{"formula": "intermetallic NbAu5", "sg": "Cmmm, No. 65", "xc": "MS0", "cell volume per atom [Å³ per atom]": 17.0}
{"formula": "BaCaAl4Se4Te4", "sg": "C222", "case": "+0.75% uniaxial strain along [010]", "xc": "PBEsol", "cell volume per atom [Å³ per atom]": 29.7}
{"formula": "ordered Sn0.3Si0.7", "sg": "Cm, No. 8", "xc": "PBEsol", "cell volume per atom [Å³ per atom]": 23.9}
{"formula": "Ba2LaCoO6 (barium lanthanum cobalt oxide)", "sg": "Fm-3m, No. 225", "case": "under biaxial strain of +2% in the (001) plane", "xc": "r2SCAN", "cell volume per atom [Å³ per atom]": 15.1}
{"formula": "Ta2Zn2C", "sg": "R-3m", "xc": "BEEF-vdW", "cell volume per atom [Å³ per atom]": 15.1}
{"formula": "C6H11NO2", "sg": "Pna2_1, No. 33", "case": "at a pressure of 4 GPa", "xc": "r2SCAN+D3(BJ)", "cell volume per atom [Å³ per atom]": 6.8}
{"formula": "Ta3Mo4", "sg": "R3m", "xc": "EAM (force field)", "cell volume per atom [Å³ per atom]": 16.5}
{"formula": "InB4N2As3", "sg": "R3m, No. 160", "xc": "PBEsol", "cell volume per atom [Å³ per atom]": 12.3}
{"formula": "zincblende BeS", "case": "under biaxial strain of +2% in the (001) plane", "xc": "PBEsol+D3(BJ)", "cell volume per atom [Å³ per atom]": 14.2}
{"formula": "intermetallic NbIr3", "sg": "P6_3/mmc, No. 194", "xc": "rVV10", "cell volume per atom [Å³ per atom]": 15.7, "expt.": "NbIr3 (Pm-3m): volume 14.72 Å³/atom (diffraction)"}
{"formula": "η-Sn4Au", "sg": "Ccce, No. 68", "case": "under biaxial strain of -1% in the (001) plane", "xc": "r2SCAN", "cell volume per atom [Å³ per atom]": 25.2, "expt.": "unstrained Sn4Au (Aea2): volume 24.84 Å³/atom (diffraction)"}
{"formula": "Kr", "sg": "Fm-3m, No. 225", "xc": "r2SCAN+D3(BJ)", "cell volume per atom [Å³ per atom]": 46.3}
{"formula": "BiFeO3", "sg": "P4mm", "case": "+1.2% uniaxial strain along [110]", "xc": "r2SCAN+rVV10", "cell volume per atom [Å³ per atom]": 13.0, "expt.": "unstrained BiFeO3 (R3c): volume 12.48 Å³/atom (diffraction)"}
{"formula": "InGa3P2Sb2", "sg": "Cmm2", "case": "-3% uniaxial strain along [100]", "xc": "PBEsol", "cell volume per atom [Å³ per atom]": 25.1}
{"formula": "intermetallic Ti5Al", "sg": "Cmmm, No. 65", "case": "under biaxial strain of +0.8% in the (001) plane", "xc": "EAM (force field)", "cell volume per atom [Å³ per atom]": 17.4}
{"formula": "Sr5PbS6 (strontium lead sulfide)", "sg": "P-31m, No. 162", "xc": "LDA", "cell volume per atom [Å³ per atom]": 26.3}
{"formula": "Bi3ScSb2Te9", "sg": "P3m1, No. 156", "xc": "MACE-MPA-0+D3(BJ) (machine-learned potential)", "cell volume per atom [Å³ per atom]": 32.2}
{"formula": "BaSrCuAsO", "sg": "P-1", "xc": "PBEsol", "cell volume per atom [Å³ per atom]": 22.2}
{"formula": "AuCs5O2Te", "sg": "P4/mmm, No. 123", "case": "under uniaxial strain of -0.75% in the [001] direction", "xc": "SevenNet-l3i5 (machine-learned potential)", "cell volume per atom [Å³ per atom]": 40.4}
{"formula": "LiAlSe2 (lithium aluminum selenide)", "sg": "Fdd2, No. 43", "xc": "LDA", "cell volume per atom [Å³ per atom]": 22.2}
{"formula": "intermetallic La2Ag3AlSn4", "sg": "P-4m2, No. 115", "xc": "PET-OMAD-S (machine-learned potential)", "cell volume per atom [Å³ per atom]": 23.8}
{"formula": "Hf3Cu2AgS8 (hafnium copper silver sulfide)", "sg": "R-3m, No. 166", "xc": "HSE06", "cell volume per atom [Å³ per atom]": 20.4}
{"formula": "δ2-MoN", "case": "at a pressure of 1.5 GPa", "xc": "r2SCAN", "cell volume per atom [Å³ per atom]": 10.0, "expt.": "MoN (P63mc) at ambient pressure: volume 10.01 Å³/atom (diffraction)"}
{"formula": "Cr3Zn3O8", "sg": "R-3m", "xc": "PBEsol", "cell volume per atom [Å³ per atom]": 10.3}